According to PBEsol on HSE06 bands+SOC, diamond-cubic Ge (ε_biax = -1.5% in the (001) plane) (remark: doubtful) has a hole mobility at 300 K (normal to the strained plane) of 5726 cm²/(V s). Experimentally, unstrained Ge (Fd-3m) has a hole mobility of 1900 cm²/(V s) (295 K).